First-principles data

diffusion Monte Carlo on cohesion (with LDA's fixed nodes, against r²SCAN+rVV10) run on Al5As3Se3 (space group Pmm2, #25) finished: diffusion Monte Carlo correction to the cohesive energy = -0.11 eV atom⁻¹
HSE06 run on CaMgSn2O6 (space group P4/mmm, #123) finished: calculated minimum direct band gap = 4.34 eV
HSE06 run on hexavanadium tridecaoxide (space group C2, #5) finished: heat of formation = -2.50 eV atom⁻¹ [measured: V6O13 (C2/m): formation enthalpy -4456 kJ/mol, or -2.4307 eV/atom (298 K)]
r²SCAN+U run on Ba2CeMnO5 (space group Cmc21) finished: average volume per atom = 16.6 Å³ per atom
r2SCAN run on Ti6MoCo5 (space group Immm) finished: heat of formation = -0.35 eV atom⁻¹
r2SCAN run on Fe6GeB2(001) surface (space group C2/m, #12) finished: specific surface energy = 2.03 J m⁻²
r2SCAN run on Nd3Pt8Ga3(20-1) surface (space group C2/m, #12) finished: work function Φ = 4.37 eV
r2SCAN run on CaLaC (space group C2/m, #12) finished: bulk elastic modulus = 23 GPa
GW (G0W0@HSE06) run on LaBi2O4Br (space group P4/mmm, #123) finished: calculated bandgap = 2.70 eV
r2SCAN run on A15 Mo3Ir(310) surface finished: specific surface energy = 3.03 J m⁻²
HSE06 run on monoclinic silver monoxide finished: calculated bandgap = 0.87 eV [measured: band gap 1.0 eV (lower end of a quoted experimental range)]
r2SCAN run on Fe4Ni3 (space group P-1, #2) finished: max. atomic moment = 2.93 μ_B, volume magnetization μ_0M = 1.97 T, modulus of the electron spin polarization P(E_F) = 60 %, energy advantage of parallel spin alignment over the best alternative arrangement = 53 meV per magnetic atom
r2SCAN run on Ta2Si (space group I4/mcm), (103) surface finished: work function Φ = 4.13 eV
r²SCAN+U run on CaCu3Ge4O12 (space group Im-3) finished: bulk elastic modulus = 235 GPa
r²SCAN+rVV10 run on Ba3Br4Cl2 (space group P1) finished: crystal density = 4.67 g cm⁻³, formation energy with respect to competing phases = 3 meV atom⁻¹, cohesive energy (E_coh) = 4.43 eV atom⁻¹
r2SCAN run on RbAlP (space group C2/m) finished: shear modulus = 21 GPa, E = 52 GPa
r2SCAN run on BaSr7MnTi7O24(11-20) surface (space group R3m, #160) finished: specific surface energy = 1.41 J m⁻²
r2SCAN run on Sc3Ga5O12 (space group Ia-3d, #230) finished: heat of formation = -2.70 eV atom⁻¹
r²SCAN+rVV10 run on CsTb2Ag3Se5 (space group Cmcm) (remark: 4f moments left out) finished: net magnetization = 0.00 μ_B/atom
r2SCAN run on NaBa2N (space group R3m), (01-18) surface finished: specific surface energy = 0.24 J m⁻²
r2SCAN run on Li8Sb2Te (space group I4/mmm, #139) finished: average volume per atom = 19.1 Å³ per atom
r2SCAN run on ZrMo3B2C2(111) surface (space group Amm2, #38) finished: specific surface energy = 2.00 J m⁻²
r²SCAN+rVV10 run on BeCdGe2As4 (space group I-4, #82) finished: bulk elastic modulus = 70 GPa
diffusion Monte Carlo on cohesion (with LDA's fixed nodes, against r²SCAN) run on Cs2LiScCl6 (space group R-3m, #166) finished: diffusion Monte Carlo correction to the cohesive energy = 0.05 eV atom⁻¹
HSE06 run on La2Te2S (space group Pnma) finished: average volume per atom = 30.8 Å³ per atom
r2SCAN run on CsCl-type TiOs(210) surface finished: specific surface energy = 3.46 J m⁻²
r2SCAN run on Co2MnGe (space group Fm-3m, #225) finished: bulk elastic modulus = 213 GPa
r2SCAN run on LaCdAl (space group C2/m, #12) finished: heat of formation = -0.47 eV atom⁻¹
HSE06 run on Ra8Bi4O17 (space group Cm, #8) finished: calculated minimum direct band gap = 1.95 eV
r2SCAN run on Hf2Ta2Al3(21-31) surface (space group P6/mmm, #191) finished: work function Φ = 4.08 eV
the RPA on formation and cohesion (on r²SCAN's orbitals) run on Mg3NF3 (space group Pm-3m, #221) finished: cohesive energy in the random-phase approximation = 4.38 eV atom⁻¹, ΔE_f^RPA = -2.80 eV atom⁻¹
the RPA on formation and cohesion (on r²SCAN's orbitals) run on Sr2ScRuO6 (space group P-1) finished: cohesive energy in the random-phase approximation = 5.54 eV atom⁻¹, ΔE_f^RPA = -2.706 eV atom⁻¹